DFT results

With SevenNet-0 (machine-learned potential), we obtain for Nb2Ti4Mo3 (space group P-3m1, #164) (remark: doubtful: it relaxed to a cell whose proportions differ from the given one's by over 8%; without LO-TO splitting) a highest zone-center phonon of 211 cm⁻¹.

Calculations on C4H4FN3O (space group P21/c, #14) (at a pressure of 2 GPa) with HSE06+D3 yield a volume of 8.6 Å³ per atom. Experiment gives C4H4FN3O (P21/c) at ambient pressure a volume of 9.46 Å³/atom (150 K, diffraction).

Calculations on Mg2Hg2S3Se (space group C2/m, #12) with DFT-LDA (remark: doubtful: it includes the strain energy of another functional's geometry) yield a formation energy of -1.02 eV per atom.

With r2SCAN meta-GGA, we obtain for PtPd2Cu6 (space group C2/m, #12) a volume of 12.8 Å³ per atom.

With DFT-LDA, we obtain for C12H4F4Cl2O2 (space group P-1, #2) (at a pressure of 4 GPa) a volume of 9.5 Å³ per atom.

With rMS-RPBEl, we obtain for CsAlSe2 (space group Immm, #71) (at a pressure of 8 GPa) a median energy of the optical transitions of 6.855 eV.

Calculations on ZrTaHf6 (space group Amm2) with optB86b-vdW yield a formation energy of 0.08 eV per atom.

Calculations on Mg2CdZnTe4 (space group I-42m) with PET-OMat-S+D3(BJ) (machine-learned potential) yield a transverse speed of sound in a polycrystal of 1.694 km/s and an elastic Debye temperature of 178.3 K.

With r2SCAN meta-GGA, we obtain for InAlPAs (space group P3m1, #156) an elastic constant C13 of 36.10 GPa, an elastic constant C33 of 152.6 GPa, an elastic constant C44 of 30.98 GPa, a Poisson's ratio (Hill average) of 0.275, a Vickers hardness (empirical estimate) of 5.715 GPa and a longitudinal speed of sound in a polycrystal of 5.357 km/s.

Calculations on PuPt2 (space group Fd-3m, #227) with r2SCAN meta-GGA yield a formation energy of -1.01 eV per atom. As measured, it has a formation enthalpy of -190 kJ/mol (298 K, Knudsen effusion mass spectrometry).

With DFT (PBEsol), we obtain for ZrCo4Cu (space group F-43m, #216) (ferromagnetic alignment) a volume of 12.2 Å³ per atom.

With HSE06 hybrid DFT, we obtain for Sn2Te3 (space group R-3m, #166) (-1.5% (0001) biaxial strain) a density of states within about 0.2 eV of the Fermi level of 0.305 states/eV per atom.